DFT results

[MS-PBEl] Mg1 Mo2 O4 in Fd-3m, under 12 GPa pressure: volume = 10.7 Å³/atom
[optB86b-vdW] Ga1 Ru2 W1 in P4/mmm: volume = 14.1 Å³/atom
[HSE] B1 La1 Pt1 Rh2 in P4/mmm: volume = 15.7 Å³/atom
[r²SCAN] Cr1 N1 Zr2 in R-3m: volume = 16.8 Å³/atom
[GGA-PBEsol] fergusonite LuNbO4, +0.8% uniaxial deformation along [100]: volume = 11.7 Å³/atom
[LDA] Hg2ZnSe3 in P3m1: volume = 25.7 Å³/atom
[r²SCAN+SOC] Al3 Ga1 Nb2 in R-3m: volume = 15.6 Å³/atom
[r²SCAN+D3(BJ)] TeO3 in R-3c, +3% uniaxial strain along [0001]: volume = 11.4 Å³/atom [experiment: unstrained TeO3 (R-3c): volume = 11.35 Å³/atom (diffraction)]
[SCAN+rVV10] CdInGaSe2Te2 in C2: volume = 30.6 Å³/atom
[rMS-RPBEl] Ca1 Cu1 P1 in P63/mmc: volume = 19.0 Å³/atom
[PET-OMat-S+D3(BJ) (machine-learned potential)] Cu1 F3 in C2/m: volume = 12.6 Å³/atom
[r²SCAN] ilmenite-type ZnSnO3 in R-3, +1.2% uniaxial strain along [0001]: volume = 11.5 Å³/atom
[PET-OMAD-S+D3(BJ) (machine-learned potential)] O6 Sb2 Sn1 Sr1 in R3 (remark: doubtful: it relaxed to a cell whose proportions differ from the given one's by over 8%): volume = 14.7 Å³/atom
[PET-OMat-S (machine-learned potential)] CaZnGa6 in P4/mmm: volume = 19.6 Å³/atom
[r²SCAN+SOC] Ba1 Pd1 Zn2 in R3m: volume = 24.3 Å³/atom
[PET-OMAD-S (machine-learned potential)] Se1 Si1 Y2 in P4/mmm: volume = 23.5 Å³/atom
[PET-OMat-S (machine-learned potential)] Cu1 Ga1 Hf1 in P-6m2: volume = 16.4 Å³/atom
[GGA-PBEsol] In3 N1 P2 Sc6 in C2/m: volume = 19.7 Å³/atom
[GGA-PBEsol] H4 Rb4 S3 Te1 in Cm: volume = 24.6 Å³/atom
[HSE] Hf8Rh2AgAu in I4/mmm, -3% biaxial strain in the (110) plane: volume = 19.1 Å³/atom
[PET-OMat-S (machine-learned potential)] Ga7 Zn1 in Fm-3m: volume = 18.4 Å³/atom
[HSEsol] Ca4Zn in I4/m: volume = 35.2 Å³/atom
[r²SCAN+SOC] Sn1 Zr3 in P63/mmc: volume = 22.3 Å³/atom [experiment: Sn1 Zr3 (Pm-3n): volume = 22.31 Å³/atom (diffraction)]
[GGA-PBEsol] Ga1 Lu2 Te1 in R-3m: volume = 24.7 Å³/atom